Formula; Space group; Case; Theory; Result; measured
ZnGeSe2; No. 99; using the SnGeSe2 cell parameters; r2SCAN+rVV10; "average distance from each atom to its closest neighbor 2.553 angstrom; average of the 4 shortest interatomic distances from the Zn site 2.491 angstrom"; -
Cu2MnSnS4; No. 121; using the Cu2MnSnSe4 cell parameters; GGA-PBE; largest local magnetic moment (spin contribution) 4.566 μB; unstrained Cu2MnSnS4 (I-42m): ordered moment = 4.28 μB (single crystal, for Mn, 2 K, single-crystal neutron diffraction)
IrAl2; No. 123; uniaxial strain ∥ [110]: +1.5%; revTPSS; "density of states N(E) averaged over approximately E_F ± 0.2 eV 0.332 states/eV per atom; Fermi-surface average of v_F 8.252 10⁵ m/s"; -
K2As2SnS6; P-3; -; HSE; calculated minimum direct energy gap 2.131 eV; -
GaAl2AsSb2; No. 44; -; WC; calculated minimum direct energy gap 0.492 eV; -
HfNbSi2C4; No. 156; +1.5% strain along [0001], no Poisson relaxation; GGA-PBEsol; "average distance from each atom to its closest neighbor 1.965 angstrom; minimum distance from Hf to its nearest neighbors 2.079 angstrom; distance from hafnium to the furthest atom in its first coordination sphere 2.299 angstrom"; -
β-Ta; P42/mnm; -; PW91; density of states N(E) averaged over approximately E_F ± 0.4 eV 0.902 states/eV per atom; -
tetragonal CrB; -; -; GGA-PBE; formation energy per atom -0.53 eV/atom; CrB (orthorhombic, Cmcm): formation enthalpy = -75.4 kJ/mol